Q: What does DFT (r2SCAN) give for the aluminum niobium oxide AlNbO4 in P-4m2?
A: The density ρ is 5.176 g cm⁻³, the average distance from each atom to its closest neighbor is 1.896 Å, the lattice parameter along the a axis is 3.380 Å, the cell parameter along the c axis is 5.165 Å and the average Al-site bond length (4 nearest neighbors) is 1.896 Å.

Q: What does DFT (PBEsol) give for LaSb5O12 in R-3m (+1% biaxial strain in the (0001) plane)?
A: The lattice parameter along the a axis is 7.382 Å, the cell parameter along the c axis is 16.36 Å, the density ρ is 6.065 g cm⁻³, the average distance from each atom to its closest neighbor is 2.031 Å, the shortest O–neighbor distance in the first coordination shell is 1.986 Å and the longest O bond length in the first coordination shell is 2.001 Å.
Measurements on unstrained LaSb5O12 (R-3m) find a = 7.271, c = 16.467 Å (293 K, diffraction).

Q: What does WC give for Ti2CS in P63/mmc (P = 4 GPa)?
A: The density of states within about 0.2 eV of the Fermi energy is 0.257 states/eV per atom.

Task: estimate the r2SCAN+D3(BJ)-ATM result for the lanthanum scandium lutetium oxide LaSc2LuO6 in R3 (remark: doubtful).
Answer: direction-averaged hole mass mh (harmonic mean) 2.358 m_0

Q: What does DFT (PBE) give for GeSiO4 in Cm (Cm order with 50% unlike pairs)?
A: The volume per atom is 19.2 Å^3/atom.

Task: estimate the MACE-MPA-0 (machine-learned potential) result for MgZnGeO4 in I212121 (-1.2% uniaxial strain along [010]).
Answer: energy relative to the unstrained structure 0.294 meV atom⁻¹ and uniaxial stress (tension positive) -0.578 GPa

Task: estimate the DFT (PBEsol) result for hexagonal Laves phase HfAl2 (under biaxial strain of -1.6% in the (0001) plane).
Answer: strain perpendicular to the (0001) plane 0.847 %

Task: estimate the DFT-LDA result for the hafnium tungsten molybdenum nitride HfW3Mo2N6 in C2/m.
Answer: density of states within about 0.4 eV of the Fermi energy 0.358 states/eV per atom

Q: What does DFT-LDA give for ordered WS1.25Se0.75 in Cm (ordered Cm structure with 35% unlike-atom pairs) (remark: doubtful: it includes the strain energy of another functional's geometry)?
A: The E_form is -0.85 eV/atom.

Task: estimate the HSE06@PBE result for LaBiAl2O6 in R32 (-1% biaxial strain in the (0001) plane).
Answer: theoretical smallest direct gap 4.169 eV

Q: What does hybrid DFT (HSE06) give for ordered W0.5Mo0.5S1.5Te0.5 in P3m1 (under biaxial strain of -3% in the (0001) plane)?
A: The theoretical Eg is 1.01 eV.

Task: estimate the GW (G0W0@PBE) result for CaMgS2 in R-3m.
Answer: theoretical Eg 4.38 eV

Q: What does DFT (PBEsol) give for alpha-HGaO2?
A: The electron effective mass is 0.29 m_0.

Q: What does DFT (r2SCAN) give for ordered Ba0.5Sr0.5O in P4/mmm?
A: The volume per atom is 19.7 Å^3/atom.

Q: What does DFT (PBEsol) give for In6TeO12 in R-3?
A: The theoretical smallest direct gap is 1.155 eV.

Task: estimate the DFT (PBE) result for the Ni-Cu-Al compound NiCuAl2 in P4/mmm (under biaxial strain of -2% in the (001) plane).
Answer: volume per atom 12.5 Å^3/atom

Task: estimate the SCC-DFTB (tight binding) result for 2H-Ag (under biaxial strain of -0.75% in the (0001) plane).
Answer: density of states within about 0.2 eV of the Fermi energy 0.346 states/eV per atom, avg. Fermi velocity vF 11.42 10⁵ m/s, energy relative to the unstrained structure 0.901 meV atom⁻¹ and half-trace of the in-plane stress tensor (compression negative) -1.031 GPa

Q: What does SevenNet-l3i5 (machine-learned potential) give for a nanosheet of Fe2SbPSe6 (isotropic in-plane strain of +3%)?
A: The energy relative to the unstrained structure is 8.041 meV atom⁻¹ and the mean normal membrane stress (tension positive) is 1.217 N/m.

Task: estimate the HSE06+D3(BJ) result for zinc-blende Si0.5Sn0.5.
Answer: theoretical Eg 1.12 eV

Task: estimate the DFT-LDA result for a nanosheet of ordered InTe0.5Se0.25S0.25 (uniaxial ε = -1.5% along the shortest lattice translation) (remark: doubtful).
Answer: EA 4.62 eV

Task: estimate the DFT (PBEsol) result for SiC in Pnnm.
Answer: volume per atom 10.9 Å^3/atom
Experimentally, SiC (24-layer polytype, R3m) has a volume of 10.37 Å³/atom (diffraction).

Task: estimate the HSEsol result for a nanosheet of zirconium sulfide ZrS2 (isotropic in-plane strain of -0.75%).
Answer: EA 5.11 eV

Task: estimate the SevenNet-l3i5 (machine-learned potential) result for the yttrium gallium nitride Y3GaN4 in C2/m (P = 6 GPa).
Answer: volume per atom 13.2 Å^3/atom

Task: estimate the DFT (PBE) result for the Fe-Sn compound Fe7Sn4 in P-6m2.
Answer: density of states within about 0.4 eV of the Fermi energy 0.880 states/eV per atom, spin polarization near the Fermi level -48.71 % and max. atomic spin moment ms 2.517 Bohr magnetons